{"compound": "SnZrPb2O6", "space_group": "#99", "method": "mBJ", "computed electronic band gap [eV]": 3.27}
{"compound": "LiHgTe", "space_group": "#62", "system": "(100) surface plane, 7.8 Å thick film", "method": "r2SCAN", "remark": "doubtful: it includes the strain energy of another functional's geometry", "E_surf [J/m^2]": 0.27}
{"compound": "Ge3N4", "space_group": "P31c", "system": "neutral O interstitial, 28-atom cell, N-rich", "method": "rSCAN", "remark": "doubtful: it includes the strain energy of another functional's geometry", "energy of formation [eV]": 1.23}
{"compound": "zinc selenide (ZnSe)", "system": "(11-20) surface slab, ca. 8 Å thick, outermost selenium exchanged for tellurium", "method": "PBE", "IP [eV]": 5.57}
{"compound": "BiSb5Se9", "system": "two-dimensional structure", "method": "PET-MAD-S 1.6 (machine-learned potential)", "remark": "doubtful: the cell and its end members may not have kept one structure", "E_mix (reference: Bi2Se3 and Sb2Se3 sheets of the same type) [meV/atom]": -1.279}
{"compound": "PtAl2", "space_group": "I4/mcm", "system": "(100) surface, 9.1 Å film", "method": "PBEsol", "work function φ [eV]": 4.36}
{"compound": "LiH2OBr", "space_group": "#63", "method": "PBE+D3", "atomic volume [Å^3/atom]": 12.4, "observed": "volume = 12.80 Å³/atom (diffraction)"}
{"compound": "3C-silicon carbide", "system": "P on the C site (P_C), substituted fraction x = 1/27", "method": "PBEsol", "remark": "doubtful", "total magnetization of the cell [μB]": 0.190, "largest on-site spin moment [μB]": 0.001}
{"compound": "palladium sulfide (PdS)", "space_group": "#131", "method": "PBEsol", "bulk modulus K [GPa]": 116}
{"compound": "wurtzite InSb", "space_group": "P63mc", "system": "(11-20) surface, 6.9 Å film", "method": "PET-OMAD-S (machine-learned potential)", "E_surf [J/m^2]": 0.39}
{"compound": "Ti5CoIn2N2", "space_group": "I4/mmm", "method": "PBEsol", "remark": "not the ground state", "density of electronic states g(E) within roughly 0.4 eV on either side of the Fermi level [states/eV per atom]": 0.976, "spin polarisation near the Fermi level [%]": -8.57, "largest normal-mode wavenumber at the simulation cell's Brillouin-zone center [cm-1]": 598.8, "largest on-site spin moment [μB]": 0.587}
{"compound": "NbTaCN", "space_group": "#166", "system": "(11-20) surface plane, 4.7 Å thick film", "method": "PBEsol", "⟨dNN⟩ [angstrom]": 2.138, "distance between the top and bottom atomic planes of the slab [angstrom]": 3.183, "minimum distance between any two atoms [angstrom]": 2.076}
{"compound": "ScAl2InN4", "space_group": "Cm", "method": "PBE", "remark": "doubtful", "bulk modulus K [GPa]": 163}
{"compound": "SnSi3", "space_group": "Cmcm", "system": "(001) surface, 6.0 Å film, hydrogen-capped", "method": "HSE06@PBE", "EA [eV]": 3.07}
{"compound": "hafnium titanate (HfTiO4)", "space_group": "#11", "system": "(010) surface plane, 7.3 Å thick film", "method": "PBE", "IP [eV]": 7.37}
{"compound": "Ga2InP3", "space_group": "#119", "system": "(100) surface plane, 7.9 Å thick film", "method": "LDA", "remark": "doubtful: it includes the strain energy of another functional's geometry", "E_surf [J/m^2]": 0.88}
{"compound": "Co2FeMn", "space_group": "#99", "system": "(110) surface plane, 5.1 Å thick film", "method": "LDA", "magnetic moment [μB/atom]": 2.20}
{"compound": "Sc3InN", "space_group": "P4/mmm", "system": "O substituting for N, under -0.5% of biaxial strain in the (001) plane, 25% O", "method": "revPBE+SOC", "density of electronic states g(E) within roughly 0.4 eV on either side of the Fermi level [states/eV per atom]": 0.515}
{"compound": "aluminum nitride (AlN)", "system": "(11-20) surface plane, 4.7 Å thick film", "method": "PBEsol", "⟨dNN⟩ [angstrom]": 1.826, "distance between the top and bottom atomic planes of the slab [angstrom]": 3.116, "minimum distance between any two atoms [angstrom]": 1.798}
{"compound": "3R-gallium selenide", "system": "two-dimensional structure, 3-layer", "method": "PBE+D4", "EA [eV]": 4.11, "observed": "GaSe (phase not stated): electron affinity = 3.35 eV"}
{"compound": "titanium dioxide (TiO2)", "space_group": "#62", "system": "(001) surface plane, 18.1 Å thick film", "method": "PBEsol", "IP [eV]": 6.65, "observed": "TiO2 (P42/mnm): ionisation energy = 7.57 eV (single crystal, (001) face, UPS work function plus XPS valence-band edge)"}
{"compound": "Ti2ZrN3", "space_group": "#71", "system": "(010) surface plane, 6.6 Å thick film", "method": "PET-OMAD-S (machine-learned potential)", "E_surf [J/m^2]": 1.33}
{"compound": "Sr2TiSnO6", "space_group": "P4/mbm", "system": "(100) surface, 5.7 Å film", "method": "PBE", "computed electronic band gap [eV]": 2.53}
{"compound": "Cu4MnCdSn2S8", "space_group": "Amm2", "method": "PET-OMat-S (machine-learned potential)", "atomic volume [Å^3/atom]": 21.1}
{"compound": "ellisite (Tl3AsS3)", "space_group": "#160", "method": "PBE", "atomic volume [Å^3/atom]": 29.2, "observed": "volume = 26.41 Å³/atom (diffraction)"}
{"compound": "CoReB", "system": "(100) surface slab, ca. 8 Å thick, outermost cobalt exchanged for platinum", "method": "PBE", "density of electronic states g(E) within roughly 0.2 eV on either side of the Fermi level [states/eV per atom]": 0.684}
{"compound": "cadmium chloride (CdCl2)", "system": "Se on the Cl site (Se_Cl) in a sheet, substituted fraction x = 1/24", "method": "LDA", "remark": "doubtful", "EA [eV]": 7.08}
{"compound": "TiSi4C5", "space_group": "#160", "method": "r²SCANh", "computed largest eigenvalue gap in the neighborhood of the Fermi level [eV]": 1.799, "computed HOMO-LUMO gap [eV]": 1.799}
{"compound": "Cu3Au-type Pb3Na", "method": "PBEsol+SOC", "density of electronic states g(E) within roughly 0.4 eV on either side of the Fermi level [states/eV per atom]": 0.436}
{"compound": "Al2CTe", "space_group": "#160", "system": "(11-20) surface plane, 10.8 Å thick film", "method": "PBE", "E_surf [J/m^2]": 0.32}
{"compound": "BiAl2W2Sb", "space_group": "#38", "method": "AM05", "density of electronic states g(E) within roughly 0.4 eV on either side of the Fermi level [states/eV per atom]": 0.264}
{"compound": "Si6CSn2Ge3", "space_group": "Cm", "method": "SevenNet-0 (machine-learned potential)", "polycrystalline shear modulus in the Voigt-Reuss-Hill approximation [GPa]": 22.80, "VRH-averaged elastic modulus E [GPa]": 61.55, "largest normal-mode wavenumber at the simulation cell's Brillouin-zone center [cm-1]": 625.6}